formula; symmetry; case; method; remark; result; measured
InSc2N3; P3m1, no. 156; -; GW (G0W0@PBE); -; calculated band-gap energy 2.56 eV; -
2H-stannic sulfide; P-3m1, no. 164; -2.4% biaxial strain in the (0001) plane; PBE+D3; -; calculated minimum direct band gap 1.863 eV; unstrained SnS2 (CdI2 type, P-3m1): smallest direct gap 2.88 eV (single crystal, forbidden direct transitions, optical absorption)
SbTe4; P4/mcc, no. 124; -0.75% biaxial strain in the (001) plane; revPBE; doubtful; electronic density of states near the Fermi level (within about 0.2 eV) 0.326 states/eV per atom; -
GeCuPF; P4/mmm, no. 123; -; GGA-PBE; -; formation energy from the elements -0.54 eV per atom; -
GeIn2S2Te2; I-4m2, no. 119; -; SevenNet-0 (machine-learned potential); -; formation energy from the elements -0.19 eV per atom; -
CdInNH2; P-6m2, no. 187; -; rev-vdW-DF2; -; formation energy from the elements 0.72 eV per atom; -
W2Mo2S5Se3; P3m1, no. 156; +3.6% biaxial strain in the (0001) plane, other dimensions held; PET-MAD-S 1.6+D3(BJ) (machine-learned potential); -; "strain energy per atom 38.36 meV per atom; average of the two in-plane principal stresses (tension taken as positive) 8.319 GPa"; -
rock-salt GeSe; Fm-3m; -; r2SCAN meta-GGA; -; volume 22.2 A^3/atom; GeSe (Pnma): volume 22.57 Å³/atom (diffraction)
Zn6Se5Te; R3, no. 146; -; DFT-LDA; -; directionally averaged hole effective mass (harmonic mean) 0.248 m0; -
Sr2ZrTiO6; Amm2, no. 38; started as Amm2; r2SCAN meta-GGA; without LO-TO splitting; highest Γ-point phonon frequency 775 cm-1; -
nickel disilicide; Fm-3m, no. 225; -; GGA-PBE; -; "electronic density of states near the Fermi level (within about 0.2 eV) 0.303 states/eV per atom; ⟨vF⟩ 6.866 10⁵ m/s"; -
Ni2OSI2; Pmm2, no. 25; +1.2% shear strain between [010] and [001]; DFT-LDA; -; electronic density of states near the Fermi level (within about 0.2 eV) 0.547 states/eV per atom; -
FeB-type titanium monosilicide; -; +3.6% biaxial strain in the (001) plane; r2SCAN meta-GGA; -; "strain energy per atom 35.08 meV per atom; average of the two in-plane principal stresses (tension taken as positive) 10.03 GPa"; -
sodium manganese(III) oxide; P-1, no. 2; -; GGA-PBE; -; "a-axis length 2.852 Å; b-axis lattice constant 3.264 Å; lattice parameter c 5.576 Å; crystallographic density Dx 4.054 g/cm³; mean nearest-neighbor separation 2.030 Å; minimum distance from O to its nearest neighbors 1.917 Å"; NaMnO2 (β, Pmmn): density 4.2 g/cm³
rock salt potassium iodide; -; at 4.5 GPa; HSE06@PBE; -; calculated minimum direct band gap 5.420 eV; KI (rocksalt, Fm-3m) at ambient pressure: band gap 6.3 eV (80 K, direct, Γ15(3/2)-Γ1 interband threshold, optical absorption)
MnCoFe3Ni3; P-4m2; -; SevenNet-l3i5 (machine-learned potential); not the ground state; volume 11.0 A^3/atom; -